At the r2SCAN level, LaFeO$_{3}$ (Imma) shows a net magnetic moment μ of 0.99 μB per atom. When LaFeO3 (orthorhombic perovskite, Pnma) is measured, the saturation moment per atom is 0.0088 μB (single crystal, in a saturating field, weak ferromagnetic moment of canted antiferromagnet, bulk).
At the optB88-vdW level, Y$_{3}$ScGeBiTe$_{2}$ (Pm) shows a formation energy of -1.22 eV atom⁻¹.
According to r2SCAN, Au$_{4}$Si$_{3}$Sb (I4/mmm) has a mean atomic volume of 19.2 Å^3/atom.
According to LAK, Ba$_{2}$SiO$_{4}$ (P2$_{1}$/m) (-3.6% biaxial strain in the (100) plane) has a theoretical energy gap of 5.08 eV.
According to r2SCAN, BaMn$_{2}$Ge$_{2}$ (I4/mmm) (no spin) has a theoretical energy gap of 0.00 eV.
At the PBEsol level, BaAg$_{2}$SiSe$_{4}$ (I$\bar{4}$2m) (remark: doubtful: the gap is so narrow that the bands may be crossed or inverted) shows a theoretical energy gap of 0.13 eV. In experiments on it, the band gap is 1.83 eV (tetragonal).
According to TASK, CsHF$_{2}$ (P6$_{3}$/mmc) (remark: doubtful) has a hole effective mass (harmonic mean over directions) of 5.743 m₀.
At the r2SCAN level, Sc4NO3 (Pm-3m) shows a DOS within ~0.2 eV of E$_{F}$ of 0.336 states/eV per atom, a modulus of rigidity (Hill average) of 134.6 GPa, an isotropic Young's modulus in the Voigt–Reuss–Hill (VRH) scheme of 329.6 GPa, an elastic stiffness coefficient c$_{11}$ of 422.2 GPa, an elastic stiffness coefficient c$_{12}$ of 88.06 GPa and an elastic stiffness coefficient c$_{44}$ of 116.4 GPa.
According to PBEsol, TiMnSb (P4/nmm) (+1.12% shear strain between [001] and [100]) has a DOS within ~0.2 eV of E$_{F}$ of 0.581 states/eV per atom, a strain energy per atom of 0.158 meV/atom and a shearing stress (τ) of 0.263 GPa.
According to r²SCAN+rVV10, MoTi2SnS8 (P3m1) has a density of 3.893 g/cm3, an average nearest-neighbor distance ⟨d$_{NN}$⟩ of 2.455 angstrom, an a of 3.440 angstrom, a cell parameter along the c axis of 23.60 angstrom and an average distance from the Mo site to its 6 nearest neighbors of 2.454 angstrom.
According to TASK, KTaN$_{2}$ (Fd$\bar{3}$m) has a median of the energy distribution of optical transitions of 5.855 eV.
According to PBEsol, TiNbRh6Tl4 (Cmmm) has a DOS within ~0.4 eV of E$_{F}$ of 0.677 states/eV per atom, a modulus of rigidity (Hill average) of 30.84 GPa, an isotropic Young's modulus in the Voigt–Reuss–Hill (VRH) scheme of 86.64 GPa, a Poisson's ratio (Voigt–Reuss–Hill average) of 0.405, a longitudinal sound velocity v$_{l}$ (polycrystalline) of 3.851 km s⁻¹ and a polycrystalline shear wave velocity of 1.540 km s⁻¹.
At the r2SCAN level, MgPtGa (I4mm) shows a theoretical energy gap of 0.00 eV.
According to TASK, Mg$_{2}$Mn$_{4}$Se$_{4}$TeS (Cm) has a highest spin magnetic moment among all atomic sites of 4.488 μ_B.
At the TM level, V$_{11}$Co (Immm) shows a DOS within ~0.4 eV of E$_{F}$ of 1.290 states/eV per atom.
According to LDA, Co$_{3}$Sn$_{2}$Sb (P4/mmm) (remark: doubtful) has a DOS within ~0.2 eV of E$_{F}$ of 1.224 states/eV per atom.
According to PBEsol, La$_{2}$Y$_{2}$Ge$_{2}$O (I4/mmm) (remark: without LO-TO splitting) has a maximum zone-center phonon frequency (no LO-TO splitting) of 447 cm^-1.
At the PBEsol level, Sr2CoZnO2Se2 (P3m1) shows a highest spin magnetic moment among all atomic sites of 2.194 μ_B.
According to HSE06, Mg$_{2}$Cd$_{3}$Se$_{3}$Te$_{2}$ (R3m) has a theoretical minimum direct band gap of 1.249 eV.
At the PET-MAD-S 1.6 (machine-learned potential) level, Sr$_{2}$LiAuP$_{2}$ (Pmm2) shows a mean atomic volume of 22.9 Å^3/atom.
At the SCAN level, TiNiCo$_{2}$ (P4/mmm) (at 5 GPa) (remark: doubtful) shows a DOS within ~0.2 eV of E$_{F}$ of 0.384 states/eV per atom, a mean Fermi speed of 3.828 10⁵ m/s, a degree of spin polarisation around E$_{F}$ of -85.29 % and a highest spin magnetic moment among all atomic sites of 1.345 μ_B.
At the PBEsol level, delta-VPO$_{5}$ (-1% uniaxial strain along [001]) shows a mean atomic volume of 13.1 Å^3/atom. In experiments on unstrained VPO5 (Pnma), the volume is 11.87 Å³/atom (diffraction).
According to GFN1-xTB (tight binding), a two-dimensional crystal of B$_{2}$NP has a theoretical energy gap of 1.70 eV.
At the r2SCAN level, Mn2IrCo2PdAl2 (P4mm) shows a net magnetic moment μ of 1.21 μB per atom.
At the r2SCAN level, Zr$_{2}$HgAl (P4/mmm) shows a formation energy of -0.39 eV atom⁻¹.
At the PBEsol level, SbAs3Te6 (P21/m) (remark: doubtful: it relaxed to a cell whose proportions differ from the given one's by over 8%) shows a conduction-band effective mass of 0.18 m₀.
At the HSE12s level, Mo$_{5}$Cu (C2/m) shows a DOS within ~0.2 eV of E$_{F}$ of 0.554 states/eV per atom.
At the PBE0@PBE level, SnMg$_{2}$F$_{6}$ (P$\bar{6}$2m) (-1% uniaxial strain along [0001]) shows a theoretical energy gap of 5.79 eV.
At the rev-vdW-DF2 level, CuNb$_{2}$Sb$_{3}$ (P$\bar{4}$m2) shows a DOS within ~0.2 eV of E$_{F}$ of 0.603 states/eV per atom.
According to PET-OMat-S (machine-learned potential), LaTiCu2Ni2 (P-3m1) has a mean atomic volume of 16.6 Å^3/atom.
According to r2SCAN, BaWP$_{3}$ (C2/m) has a formation energy of -0.47 eV atom⁻¹.
At the vdW-DF-cx level, B19 MoRh (Pmma) shows a DOS within ~0.2 eV of E$_{F}$ of 0.801 states/eV per atom and a mean Fermi speed of 5.028 10⁵ m/s.